With revPBE, we obtain for Mo2CoNi intermetallic (Pmmm) a density of states within about 0.2 eV of the Fermi level of 0.773 states/eV per atom and a mean Fermi velocity of 3.539 10⁵ m/s. With DFT-PBEsol, we obtain for vanadium diantimonide (I4/mcm) a density of states within about 0.2 eV of the Fermi level of 0.835 states/eV per atom, a Drude plasma energy (mean over directions) of 3.231 eV, a Drude plasma energy (in the basal plane) of 3.033 eV, a Drude plasma energy (along c) of 3.594 eV, a resistivity times mean free path, ρλ (mean over directions) of 14.98 10⁻¹⁶ Ω m² and a resistivity times mean free path, ρλ (in the basal plane) of 17.32 10⁻¹⁶ Ω m². Calculations on LaSe (Fm-3m) (on the lattice of LaSb) with DFT (r2SCAN) yield a density of states within about 0.2 eV of the Fermi level of 0.855 states/eV per atom, a mean Fermi velocity of 5.050 10⁵ m/s, a shear modulus (Hill average) of 19.41 GPa, a Young's modulus (Hill average) of 45.26 GPa, an elastic constant C11 of 52.79 GPa and an elastic constant C12 of 7.46 GPa. Calculations on HfMoN2 (hafnium molybdenum nitride) (P-6m2) with DFT (r2SCAN) yield a density of states within about 0.2 eV of the Fermi level of 0.218 states/eV per atom, a mean Fermi velocity of 2.275 10⁵ m/s, a Drude plasma energy (mean over directions) of 1.548 eV, a Drude plasma energy (in the basal plane) of 1.788 eV, a Drude plasma energy (along c) of 0.891 eV and a resistivity times mean free path, ρλ (mean over directions) of 46.59 10⁻¹⁶ Ω m². Calculations on AlBNSb (R3m) (at the lattice parameters of AlBNAs) with SCAN yield a density of states within about 0.2 eV of the Fermi level of 0.124 states/eV per atom. Calculations on CsCl-type CaPd (Pm-3m) with DFT-PBEsol yield a density of states within about 0.2 eV of the Fermi level of 0.386 states/eV per atom, a mean Fermi velocity of 6.427 10⁵ m/s, a shear modulus (Hill average) of 20.95 GPa, a Young's modulus (Hill average) of 56.58 GPa, an elastic constant C11 of 79.10 GPa and an elastic constant C12 of 54.82 GPa. Calculations on magnesium silver antimonide (F-43m) (at a pressure of 1.5 GPa) with WC yield a density of states within about 0.2 eV of the Fermi level of 0.154 states/eV per atom and a mean Fermi velocity of 7.146 10⁵ m/s. With DFT (r2SCAN), we obtain for yttrium phosphide (Fm-3m) a density of states within about 0.2 eV of the Fermi level of 0.075 states/eV per atom, a Drude plasma energy (mean over directions) of 1.724 eV and a resistivity times mean free path, ρλ (mean over directions) of 99.20 10⁻¹⁶ Ω m². Calculations on LiRhIn2 intermetallic (Fm-3m) with rev-vdW-DF2 yield a density of states within about 0.2 eV of the Fermi level of 0.396 states/eV per atom, a mean Fermi velocity of 8.510 10⁵ m/s, a shear modulus (Hill average) of 34.42 GPa, a Young's modulus (Hill average) of 91.71 GPa, an elastic constant C11 of 110.8 GPa and an elastic constant C12 of 81.40 GPa. Calculations on ZrP2 (P6/mmm) with WC yield a density of states within about 0.2 eV of the Fermi level of 0.590 states/eV per atom and a mean Fermi velocity of 7.175 10⁵ m/s. Calculations on La2C (lanthanum carbide) (R-3m) with DFT (r2SCAN) yield a density of states within about 0.2 eV of the Fermi level of 0.660 states/eV per atom, a mean Fermi velocity of 4.059 10⁵ m/s, a Drude plasma energy (mean over directions) of 3.503 eV, a Drude plasma energy (in the basal plane) of 3.905 eV, a Drude plasma energy (along c) of 2.511 eV and a resistivity times mean free path, ρλ (mean over directions) of 19.51 10⁻¹⁶ Ω m². With DFT (LDA), we obtain for B2 YAg a density of states within about 0.2 eV of the Fermi level of 0.671 states/eV per atom, a mean Fermi velocity of 5.365 10⁵ m/s, a shear modulus (Hill average) of 33.26 GPa, a Young's modulus (Hill average) of 87.95 GPa, an elastic constant C11 of 115.6 GPa and an elastic constant C12 of 65.70 GPa. Measurements on it find a C11 of 102.4 GPa (300 K, experiment quoted from Morris et al. 2004) and a C12 of 54 GPa (300 K, experiment quoted from Morris et al. 2004). Calculations on L12 scandium trialuminide (at a pressure of 10 GPa) with DFT-PBEsol yield a density of states within about 0.2 eV of the Fermi level of 0.281 states/eV per atom, a mean Fermi velocity of 8.053 10⁵ m/s, a Drude plasma energy (mean over directions) of 5.986 eV and a resistivity times mean free path, ρλ (mean over directions) of 12.46 10⁻¹⁶ Ω m². Calculations on ordered Cd0.5Zn0.5 (Fd-3m) with DFT (LDA) yield a density of states within about 0.2 eV of the Fermi level of 0.350 states/eV per atom and a mean Fermi velocity of 14.91 10⁵ m/s. Calculations on rhombohedral antimony (at a pressure of 1 GPa) with PBEsol+SOC (remark: doubtful) yield a density of states within about 0.2 eV of the Fermi level of 0.092 states/eV per atom. With DFT (r2SCAN), we obtain for NaGe3 (sodium germanide) (Pm-3m) (remark: doubtful) a density of states within about 0.2 eV of the Fermi level of 0.370 states/eV per atom and a mean Fermi velocity of 7.694 10⁵ m/s. With DFT-PBE, we obtain for NiCu3 (P-6m2) a density of states within about 0.2 eV of the Fermi level of 0.506 states/eV per atom and a mean Fermi velocity of 5.512 10⁵ m/s. Calculations on purple plague (AuAl2) (ε_biax = -1% in the (001) plane) with WC yield a density of states within about 0.2 eV of the Fermi level of 0.303 states/eV per atom and a mean Fermi velocity of 10.78 10⁵ m/s. Calculations on B2 HfRu (Pm-3m) with DFT (LDA) yield a density of states within about 0.2 eV of the Fermi level of 0.236 states/eV per atom, a mean Fermi velocity of 6.564 10⁵ m/s, a Drude plasma energy (mean over directions) of 4.503 eV and a resistivity times mean free path, ρλ (mean over directions) of 20.38 10⁻¹⁶ Ω m². With DFT-PBE, we obtain for AuSn2 intermetallic (Fm-3m) a density of states within about 0.2 eV of the Fermi level of 0.565 states/eV per atom and a mean Fermi velocity of 9.361 10⁵ m/s. With DFT (r2SCAN), we obtain for CsCl-type titanium aluminide (at the lattice parameters of TiMo) a density of states within about 0.2 eV of the Fermi level of 0.901 states/eV per atom, a mean Fermi velocity of 3.268 10⁵ m/s, a Drude plasma energy (mean over directions) of 4.530 eV and a resistivity times mean free path, ρλ (mean over directions) of 8.978 10⁻¹⁶ Ω m². Calculations on ZrVC2 (zirconium vanadium carbide) (R3m) (at the lattice parameters of ZrSiC2) with DFT (r2SCAN) yield a density of states within about 0.2 eV of the Fermi level of 0.538 states/eV per atom and a mean Fermi velocity of 2.981 10⁵ m/s. With DFT-PBEsol, we obtain for WSiC2 (P-4m2) a density of states within about 0.2 eV of the Fermi level of 0.674 states/eV per atom, a mean Fermi velocity of 4.025 10⁵ m/s, a Drude plasma energy (mean over directions) of 5.737 eV, a Drude plasma energy (in the basal plane) of 5.948 eV, a Drude plasma energy (along c) of 5.292 eV and a resistivity times mean free path, ρλ (mean over directions) of 7.450 10⁻¹⁶ Ω m². Calculations on CaNi2P2 (calcium nickel phosphide) (I4/mmm) with DFT-PBE yield a density of states within about 0.2 eV of the Fermi level of 0.449 states/eV per atom. With DFT-PBEsol, we obtain for IrSn2 intermetallic (Fm-3m) a density of states within about 0.2 eV of the Fermi level of 0.437 states/eV per atom, a Drude plasma energy (mean over directions) of 5.976 eV and a resistivity times mean free path, ρλ (mean over directions) of 11.36 10⁻¹⁶ Ω m². Calculations on TiVC2 (titanium vanadium carbide) (P4/mmm) (at the lattice parameters of TiNbC2) with WC yield a density of states within about 0.2 eV of the Fermi level of 0.495 states/eV per atom and a mean Fermi velocity of 3.872 10⁵ m/s. Calculations on hcp magnesium (P6_3/mmc) with DFT-PBE yield a density of states within about 0.2 eV of the Fermi level of 0.422 states/eV per atom, a Drude plasma energy (mean over directions) of 7.770 eV, a Drude plasma energy (in the basal plane) of 7.553 eV, a Drude plasma energy (along c) of 8.187 eV, a resistivity times mean free path, ρλ (mean over directions) of 9.609 10⁻¹⁶ Ω m² and a resistivity times mean free path, ρλ (in the basal plane) of 9.884 10⁻¹⁶ Ω m². Calculations on VMo3N4 (P-6m2) with WC yield a density of states within about 0.2 eV of the Fermi level of 0.465 states/eV per atom. With DFT (LDA), we obtain for CrB-type niobium monoboride (sheared by +2.25% between the [010] and [001] axes) a density of states within about 0.2 eV of the Fermi level of 0.237 states/eV per atom and a mean Fermi velocity of 5.882 10⁵ m/s. Calculations on hcp Cd (P63/mmc) (at 4 GPa) with MS2 (remark: doubtful: the cell's symmetry or starting geometry may have kept it from a lower structure) yield a density of states within about 0.2 eV of the Fermi level of 0.281 states/eV per atom and a mean Fermi velocity of 11.43 10⁵ m/s. Calculations on VNb2C (vanadium niobium carbide) (P6_3/mmc) with MS2 (remark: not the ground state) yield a density of states within about 0.2 eV of the Fermi level of 0.626 states/eV per atom, a spin polarisation near the Fermi level of 27.60 % and a largest spin moment on one atom of 1.543 μB. Calculations on AlB2-type zirconium diboride (P6/mmm) with DFT (LDA) yield a density of states within about 0.2 eV of the Fermi level of 0.098 states/eV per atom.